r2SCAN gives Zr5NbC6 (C2/m) a shear modulus of elasticity of 185 GPa and a modulus of elasticity in tension of 444 GPa.
PBEsol predicts that the (10$\bar{1}$0) facet of Hf$_{5}$Ge$_{3}$ (P6$_{3}$/mcm) has a work function φ of 4.4 eV.
r2SCAN gives ZrNiGe (Pnma) a formation enthalpy of -0.8 eV atom⁻¹.
the RPA on the volume (on r²SCAN's orbitals) gives Ca$_{4}$Hf$_{4}$O$_{11}$ (Pm) a V$_{RPA}$ of 13.31 Å^3/atom.
HSE06 predicts that Gd$_{2}$Ni$_{2}$O$_{5}$ (P4/mmm) has a formation enthalpy of -2.3 eV atom⁻¹.
diffusion Monte Carlo on cohesion (with LDA's fixed nodes, against r²SCAN) predicts that Y$_{2}$OSe$_{2}$ (C2/m) has a diffusion Monte Carlo correction to the cohesive energy of 0.17 eV atom⁻¹.
r²SCAN+rVV10 predicts that Ga$_{3}$Te (R$\bar{3}$m) has a magnetization M of 0.0 μ_B/atom.
Experiment gives MgSiO3 (P21/c) a formation enthalpy of -1547.8 kJ/mol (clinoenstatite, 298.15 K). r2SCAN gives clinoenstatite (magnesium metasilicate) a formation enthalpy of -3.0 eV atom⁻¹.
r2SCAN gives Ti4SiC3 (P63/mmc) a B$_{0}$ of 206 GPa.
r²SCAN+DMFT at 600 K with a fixed double counting predicts that YNi₃ZnB (#191) has a magnetic-ion share of the DMFT DOS at the gap edge where that share is smaller (0 if gapless or if a wide band sets the gap) of 0.00 %.
the RPA on formation and cohesion (on r²SCAN's orbitals) predicts that LiAu$_{3}$In (Cm) has a cohesive energy E$_{coh}$ from ACFDT-RPA of 3.09 eV atom⁻¹.
derived from the filling of voids (a learned potential's choice of filling) predicts that Y$_{3}$Al$_{3}$V$_{2}$O$_{12}$ (Ia$\bar{3}$d) has a Li intercalation capacity of 21 mAh/g.
In experiments on CsLuCdTe3 (Cmcm), the volume is 36.40 Å³/atom (293 K, diffraction). r²SCAN+rVV10 predicts that CsLuCdTe$_{3}$ (Cmcm) has a mean atomic volume of 36 Å^3/atom.
r2SCAN predicts that ScNiSi (Pnma) has a formation enthalpy of -0.9 eV atom⁻¹.
a learned potential, at 300 K with vibrations, on a structure that the potential relaxed and DFT didn't gives TiSn2O6 (P42/mnm) a volume at 300 K from a machine-learned potential including vibrational effects of 11.41 Å^3/atom.
r2SCAN gives the (001) facet of TaB (tantalum monoboride) (Cmcm) a surface energy σ of 3.6 J/m².